Formula, Space group, Theory, Atomic volume [Å^3/atom], experiment
tetragonal Mo₃P, I4̄2m, PET-OMAD-S (machine-learned potential), 14, "volume = 14.46 Å³/atom (173 K, diffraction)"
orthorhombic MoWO₅, Amm2, DFT (PBE), 13, -